First-principles data

1. Co2CuNi2 (R3m): LDA net magnetic moment μ 0.85 Bohr magnetons per atom
2. Al2AsP (P3m1), -2.4% uniaxial strain along [0001], other dimensions held: WC+SOC computed min. direct gap 1.685 eV
3. Al2Ge2O5 (P-3m1): rev-vdW-DF2 ΔHf -1.96 eV per atom
4. indium oxide (In2O3) (P-3m1): vdW-DF-C09 G_VRH 38.43 GPa, Young's modulus (Voigt–Reuss–Hill average) 106.4 GPa, C11 264.3 GPa, C12 165.4 GPa, C13 121.3 GPa; vs experiment: In2O3 (phase not stated): Young's modulus = 160.03 GPa (film, 298 K, crystallised by plasma bombardment at -800 V bias, on glass, 30 nm indentation depth, nanoindentation)
5. Cu3Au-type Ni3Pt: LDA electronic density of states near the Fermi level (within about 0.2 eV) 1.727 states/eV per atom, spin polarisation in the vicinity of the Fermi level -51.82 %, largest local magnetic moment (spin contribution) 0.555 μ_B
6. β-tridymite silica, -2% biaxial strain in the (11-20) plane: GGA-PBE average volume per atom 17.2 Å³/atom; vs experiment: unstrained SiO2 (P63/mmc): volume = 15.23 Å³/atom (diffraction)
7. BaRu2SSb2 (P4/mmm): GGA-PBEsol net magnetic moment μ 0.22 Bohr magnetons per atom
8. AgCo2Sn (Pmm2): GGA-PBE electronic density of states near the Fermi level (within about 0.2 eV) 1.297 states/eV per atom, spin polarisation in the vicinity of the Fermi level -64.60 %, largest local magnetic moment (spin contribution) 1.357 μ_B
9. rock-salt indium monotelluride, -2% uniaxial strain along [001]: GGA-PBE (remark: doubtful) strain energy 3.200 meV per atom
10. TaNb4N5 (R-3m): PET-OMAD-S (machine-learned potential) ΔHf -1.17 eV per atom
11. Co6LiP4 (P-6m2): GGA-PBEsol electronic density of states near the Fermi level (within about 0.4 eV) 0.595 states/eV per atom
12. lead(II) oxide (PbO), 2D slab, +2% uniaxial strain along a shortest lattice vector: r²SCAN (remark: without LO-TO splitting) maximum zone-center phonon frequency (no LO-TO splitting) 539 cm^-1
13. Hf2S7Se3Zr3 (P3m1), +3% biaxial strain in the (0001) plane: GGA-PBE computed band-gap energy 0.71 eV
14. AlIn2Sb3 (I-4m2), -0.5% biaxial strain in the (001) plane: GLLB-SC computed band-gap energy 0.63 eV
15. AuIrTi6 (Pm-3): GGA-PBE electronic density of states near the Fermi level (within about 0.2 eV) 1.208 states/eV per atom
16. BiLi2Na (Fm-3m): LDA average volume per atom 19.7 Å³/atom